First-principles data

Within DFT (PBE), SnC (R-3m) is found to have an elastic stiffness coefficient c33 of 216.2 GPa and an elastic stiffness coefficient c44 of 12.54 GPa.

ordered CdS0.5Se0.5 (R-3m) was studied in r2SCAN meta-GGA, where its elastic stiffness coefficient c33 equals 120.9 GPa, its elastic stiffness coefficient c44 equals 37.25 GPa, its ν_H equals 0.296, its speed of sound (longitudinal, polycrystalline) equals 4.383 km s⁻¹, its polycrystalline transverse sound velocity equals 2.359 km s⁻¹ and its elastic Debye temperature θ_D equals 281.0 K.

Within revPBE+D3(BJ), w-AlN (lattice fixed to that of GaN) is found to have an elastic stiffness coefficient c33 of 284.8 GPa, an elastic stiffness coefficient c44 of 104.9 GPa, a ν_H of 0.129, a speed of sound (longitudinal, polycrystalline) of 9.667 km s⁻¹, a polycrystalline transverse sound velocity of 6.309 km s⁻¹ and an elastic Debye temperature θ_D of 910.4 K. Measurements on unstrained AlN (P63mc) find a C33 of 389 GPa, a C44 of 118 GPa, a Poisson's ratio of 0.24 (ceramic), a longitudinal speed of sound of 10.72 km/s (typical polycrystalline ceramic, density 3.23 g/cm3) and a transverse speed of sound of 6280 m/s (ceramic). Measurements on unstrained AlN (wurtzite, P63mc) find a Debye temperature of 962 K (for T < 300 K).

Within DFT (PBEsol), yttrium indium oxide (YInO3) (R3c) is found to have an elastic stiffness coefficient c33 of 175.3 GPa, an elastic stiffness coefficient c44 of 57.70 GPa, a ν_H of 0.331, a speed of sound (longitudinal, polycrystalline) of 6.032 km s⁻¹, a polycrystalline transverse sound velocity of 3.032 km s⁻¹ and an elastic Debye temperature θ_D of 425.2 K.

Within PBE+D3(BJ), NbSnS4 (P-3m1) is found to have an elastic stiffness coefficient c33 of 43.51 GPa, an elastic stiffness coefficient c44 of 15.18 GPa and a ν_H of 0.223.

thorium aluminum carbide (ThAl4C4) (I4/m) was studied in r2SCAN meta-GGA, where its elastic stiffness coefficient c33 equals 400.2 GPa, its elastic stiffness coefficient c44 equals 102.7 GPa, its ν_H equals 0.230, its speed of sound (longitudinal, polycrystalline) equals 7.522 km s⁻¹, its polycrystalline transverse sound velocity equals 4.452 km s⁻¹ and its elastic Debye temperature θ_D equals 632.4 K.

Within DFT (PBE), ordered Ga0.5Al0.5As (P3m1) is found to have an elastic stiffness coefficient c33 of 140.4 GPa and an elastic stiffness coefficient c44 of 31.96 GPa.

SnSi5C3Ge3 (P3m1) was studied in GFN1-xTB (tight binding), where its elastic stiffness coefficient c33 equals 215.9 GPa and its elastic stiffness coefficient c44 equals 27.41 GPa.

Within DFT (PBEsol), AlNO4 (I-4) is found to have an elastic stiffness coefficient c33 of 65.39 GPa, an elastic stiffness coefficient c44 of 32.96 GPa, a ν_H of 0.274, a speed of sound (longitudinal, polycrystalline) of 5.724 km s⁻¹, a polycrystalline transverse sound velocity of 3.192 km s⁻¹ and an elastic Debye temperature θ_D of 477.0 K.

ordered CsBr0.5I0.5 (P4/mmm) was studied in DFT (PBE), where its elastic stiffness coefficient c33 equals 23.89 GPa and its elastic stiffness coefficient c44 equals 3.73 GPa.

Cu2CN2 (I4/mmm) was studied in DFT (PBEsol), where its elastic stiffness coefficient c33 equals 234.4 GPa, its elastic stiffness coefficient c44 equals 18.00 GPa, its ν_H equals 0.397, its speed of sound (longitudinal, polycrystalline) equals 5.719 km s⁻¹, its polycrystalline transverse sound velocity equals 2.360 km s⁻¹ and its elastic Debye temperature θ_D equals 348.4 K.

Within vdW-DF-cx, cesium cadmium antimonide (CsCdSb) (P4/nmm) is found to have an elastic stiffness coefficient c33 of 32.81 GPa, an elastic stiffness coefficient c44 of 6.97 GPa, a ν_H of 0.278, a speed of sound (longitudinal, polycrystalline) of 2.530 km s⁻¹, a polycrystalline transverse sound velocity of 1.404 km s⁻¹ and an elastic Debye temperature θ_D of 141.3 K.

calcium magnesium antimonide (CaMg2Sb2) (P-3m1) was studied in WC, where its elastic stiffness coefficient c33 equals 68.23 GPa, its elastic stiffness coefficient c44 equals 30.12 GPa, its ν_H equals 0.229, its speed of sound (longitudinal, polycrystalline) equals 4.496 km s⁻¹, its polycrystalline transverse sound velocity equals 2.666 km s⁻¹ and its elastic Debye temperature θ_D equals 289.0 K. In experiments on it, the longitudinal speed of sound is 4.33 km/s (polycrystal) and the transverse speed of sound is 2.716 km/s (polycrystal).

Within r2SCAN meta-GGA, YAlO3 (R32) is found to have an elastic stiffness coefficient c33 of 240.0 GPa, an elastic stiffness coefficient c44 of 77.88 GPa, a ν_H of 0.311, a speed of sound (longitudinal, polycrystalline) of 7.861 km s⁻¹, a polycrystalline transverse sound velocity of 4.118 km s⁻¹ and an elastic Debye temperature θ_D of 609.9 K. Experimentally, YAlO3 (perovskite structure, Pnma) has a longitudinal speed of sound of 8.12 km/s (polycrystal) and a transverse speed of sound of 4.57 km/s (polycrystal).

Within DFT-LDA, Ca2PCl (P3m1) is found to have an elastic stiffness coefficient c33 of 82.81 GPa, an elastic stiffness coefficient c44 of 1.59 GPa and a ν_H of 0.397.

Within DFT (PBEsol), ordered Ga0.5Al1.5O3 (R-3) is found to have an elastic stiffness coefficient c33 of 323.9 GPa, an elastic stiffness coefficient c44 of 86.07 GPa, a ν_H of 0.245, a speed of sound (longitudinal, polycrystalline) of 8.931 km s⁻¹, a polycrystalline transverse sound velocity of 5.188 km s⁻¹ and an elastic Debye temperature θ_D of 813.9 K.

Within DFT (PBEsol), Sr2BN2I (R-3m) is found to have an elastic stiffness coefficient c33 of 72.74 GPa, an elastic stiffness coefficient c44 of 10.36 GPa, a ν_H of 0.344, a speed of sound (longitudinal, polycrystalline) of 4.052 km s⁻¹, a polycrystalline transverse sound velocity of 1.979 km s⁻¹ and an elastic Debye temperature θ_D of 233.5 K.

Within DFT (PBEsol), In2Ga3N5 (R3m) is found to have an elastic stiffness coefficient c33 of 336.7 GPa and an elastic stiffness coefficient c44 of 59.49 GPa.

the W-Rh compound WRh (P-6m2) was studied in DFT (PBEsol) (remark: doubtful), where its elastic stiffness coefficient c33 equals 574.6 GPa.

Within DFT-LDA, InTe (R3m) is found to have an elastic stiffness coefficient c33 of 35.95 GPa, an elastic stiffness coefficient c44 of 12.14 GPa and a ν_H of 0.273.

AlBNP (P-6m2) was studied in PBE+D3(BJ), where its elastic stiffness coefficient c33 equals 37.77 GPa and its elastic stiffness coefficient c44 equals 10.17 GPa.

Within DFT-LDA, sodium bismuth oxide (NaBiO3) (R3c) is found to have an elastic stiffness coefficient c33 of 140.8 GPa, an elastic stiffness coefficient c44 of 61.68 GPa, a ν_H of 0.277, a speed of sound (longitudinal, polycrystalline) of 4.965 km s⁻¹, a polycrystalline transverse sound velocity of 2.756 km s⁻¹ and an elastic Debye temperature θ_D of 387.2 K.

hexagonal BN was studied in rev-vdW-DF2, where its elastic stiffness coefficient c33 equals 36.18 GPa, its elastic stiffness coefficient c44 equals 3.91 GPa and its ν_H equals 0.226. In the lab, it shows a C33 of 27.6 GPa (hexagonal layered, Brillouin scattering), a C44 of 7.7 GPa (hexagonal layered, inelastic x-ray scattering) and a Poisson's ratio of 0.2 (hexagonal (h-BN)).

Within DFT (PBE), lead bismuth tantalum oxide (Pb2BiTaO6) (R-3) is found to have an elastic stiffness coefficient c33 of 144.9 GPa, an elastic stiffness coefficient c44 of 49.99 GPa, a ν_H of 0.321, a speed of sound (longitudinal, polycrystalline) of 4.081 km s⁻¹, a polycrystalline transverse sound velocity of 2.094 km s⁻¹ and an elastic Debye temperature θ_D of 279.9 K.

Within rVV10, BaSnO2 (P4mm) is found to have an elastic stiffness coefficient c33 of 43.88 GPa, an elastic stiffness coefficient c44 of 28.56 GPa and a ν_H of 0.342.

Within DFT (PBEsol), Ge3N4 (P31c) is found to have an elastic stiffness coefficient c33 of 320.4 GPa and an elastic stiffness coefficient c44 of 84.41 GPa.

thallium titanium fluoride (Tl2TiF6) (P-3m1) was studied in r2SCAN meta-GGA, where its elastic stiffness coefficient c33 equals 45.56 GPa, its elastic stiffness coefficient c44 equals 13.71 GPa, its ν_H equals 0.353, its speed of sound (longitudinal, polycrystalline) equals 2.811 km s⁻¹, its polycrystalline transverse sound velocity equals 1.338 km s⁻¹ and its elastic Debye temperature θ_D equals 177.8 K.

Within DFT (PBE), LaNaOS (P4/nmm) is found to have an elastic stiffness coefficient c33 of 88.13 GPa, an elastic stiffness coefficient c44 of 14.36 GPa, a ν_H of 0.306, a speed of sound (longitudinal, polycrystalline) of 4.600 km s⁻¹, a polycrystalline transverse sound velocity of 2.431 km s⁻¹ and an elastic Debye temperature θ_D of 297.3 K.

Within DFT (PBE), tetragonal WO3 (P4/nmm) is found to have an elastic stiffness coefficient c33 of 165.1 GPa, an elastic stiffness coefficient c44 of 56.73 GPa, a ν_H of 0.256, a speed of sound (longitudinal, polycrystalline) of 6.422 km s⁻¹, a polycrystalline transverse sound velocity of 3.679 km s⁻¹ and an elastic Debye temperature θ_D of 500.9 K. In experiments on WO3 (phase not stated), the Debye temperature is 380 K (1 to 55 K, calorimetric, heat capacity).

Within r2SCAN meta-GGA, ordered GeTe0.75Se0.25 (R3m) is found to have an elastic stiffness coefficient c33 of 29.30 GPa, an elastic stiffness coefficient c44 of 28.65 GPa, a ν_H of 0.217, a speed of sound (longitudinal, polycrystalline) of 3.289 km s⁻¹, a polycrystalline transverse sound velocity of 1.977 km s⁻¹ and an elastic Debye temperature θ_D of 216.6 K.

ordered BaHf0.5Zr0.5O3 (P4/mmm) was studied in r2SCAN meta-GGA, where its elastic stiffness coefficient c33 equals 329.1 GPa and its elastic stiffness coefficient c44 equals 94.81 GPa.

Within r2SCAN meta-GGA, WZ GaAs is found to have an elastic stiffness coefficient c33 of 175.0 GPa, an elastic stiffness coefficient c44 of 37.03 GPa, a ν_H of 0.236, a theoretical Vickers hardness (H_v, empirical model) of 7.032 GPa, a speed of sound (longitudinal, polycrystalline) of 5.056 km s⁻¹ and a polycrystalline transverse sound velocity of 2.970 km s⁻¹. As measured, GaAs (F-43m) has a longitudinal speed of sound of 5.24 km/s and a transverse speed of sound of 3.35 km/s (single crystal, 300 K, piezoelectrically active shear mode). As measured, GaAs (cubic, F-43m) has a Knoop hardness of 750 kgf/mm² (298 K). As measured, GaAs (sphalerite, F-43m) has a Poisson's ratio of 0.29.